Simulation summary

Q: What does GGA-PBEsol give for beryllium cadmium zinc selenide (BeCd2ZnSe4) (Pmm2, #25)?
A: The average electron effective mass is 0.11 m0.

Q: What does PBE+D2 give for yttrium indium gallium arsenide (Y2In3GaAs6) (Pmm2, #25) (at 4 GPa)?
A: The density of states within about 0.4 eV of the Fermi energy is 0.346 states/eV per atom.

Q: What does vdW-DF give for Ge2Ga2Te5 (Cm, #8)?
A: The atomic volume is 32 Å³/atom.

Task: estimate the GGA-PBE result for ordered Sc0.5In0.5N (P3m1, #156).
Answer: atomic volume 15 Å³/atom

Q: What does GGA-PBE give for tantalum vanadium nitride (TaVN2) (Pmm2, #25)?
A: The E_form is -1.1 eV per atom.

Q: What does GFN1-xTB (tight binding) give for AlB5P6 (P-62m, #189)?
A: The atomic volume is 17 Å³/atom.

Task: estimate the GGA-PBE result for titanium vanadium niobium oxide (TiV2NbO8) (Cmmm, #65) (-1.5% biaxial strain in the (001) plane).
Answer: density of states within about 0.4 eV of the Fermi energy 0.433 states/eV per atom, spin polarization near the Fermi level 93.52 % and largest atomic spin magnetic moment 1.497 μ_B

Q: What does GGA-PBEsol give for hafnium zirconium nitride (HfZrN) (Cmmm, #65)?
A: The maximum first-shell N–neighbour separation r_max is 2.251 Å.

Task: estimate the DFT-LDA result for ordered ZnS0.25Se0.75 (Pmm2, #25) (remark: doubtful: it includes the strain energy of another functional's geometry).
Answer: E_form -0.4 eV per atom

Task: estimate the revPBE result for intermetallic RhCo2Ag (P3m1, #156) (remark: doubtful: it includes the strain energy of another functional's geometry).
Answer: E_form 0.2 eV per atom

Q: What does r2SCAN meta-GGA give for CsVWO6 (Imma)?
A: The largest atomic spin magnetic moment is 0.000 μ_B.

Q: What does MACE-MPA-0 (machine-learned potential) give for intermetallic TaWCo6 (P-6m2, #187)?
A: The atomic volume is 12 Å³/atom.

Q: What does optB86b-vdW give for intermetallic IrRhCo2 (Cm, #8) (+2% uniaxial strain along [010])?
A: The magnetic moment per atom is 0.6 μB/atom.

Task: estimate the GGA-PBE result for BaTiTe2H2 (Pmm2, #25).
Answer: maximum first-shell H–neighbour separation r_max 2.070 Å

Task: estimate the MACE-MPA-0 (machine-learned potential) result for zirconium(IV) silicate (P2/c, #13).
Answer: E_form -3.0 eV per atom
In the lab, ZrSiO4 (zircon, I41/amd) shows a formation enthalpy of -486 kcal/mol (298 K).

Q: What does GGA-PBE give for ZrSi6C7 (I-4m2)?
A: The calculated direct band gap is 0.735 eV.

Q: What does PET-OMat-S (machine-learned potential) give for ordered In0.75Ga0.25N (Cm, #8)?
A: The atomic volume is 15 Å³/atom.

Q: What does PET-OMat-S+D3(BJ) (machine-learned potential) give for ordered GaTe0.75S0.25 (P3m1, #156) (-3% biaxial strain in the (0001) plane, other dimensions held)?
A: The lowest zone-center optical phonon frequency (negative if imaginary) is 21.34 1/cm.

Q: What does GGA-PBEsol give for ScInSi2O7 (C2) (+2% biaxial strain in the (001) plane, other dimensions held)?
A: The calculated bandgap is 3.3 eV.

Task: estimate the PBEsol+D3 result for TeSe5 (C2, #5) (+1.2% biaxial strain in the (001) plane).
Answer: calculated bandgap 0.2 eV

Q: What does DFT-LDA give for rhombohedral elemental antimony (+6.75% shear strain between [0001] and [1-100]) (remark: without LO-TO splitting)?
A: The ω_max(Γ) is 137 1/cm.
In the lab, unstrained Sb (rhombohedral beta-phase (grey arsenic type), R-3m) shows a highest zone-centre phonon of 149.2 cm⁻¹ (Raman spectroscopy).

Task: estimate the GGA-PBEsol result for La2TiRuO6 (P4/mmm).
Answer: density of states within about 0.2 eV of the Fermi energy 0.261 states/eV per atom

Q: What does r²SCAN+SOC give for Sn4C9Si3 (P3m1, #156) (+2.4% biaxial strain in the (0001) plane)?
A: The density of states within about 0.4 eV of the Fermi energy is 0.147 states/eV per atom.

Task: estimate the MACE-MPA-0 (machine-learned potential) result for TeSeMoO9 (Amm2, #38).
Answer: lowest zone-center optical phonon frequency (negative if imaginary) -344.9 1/cm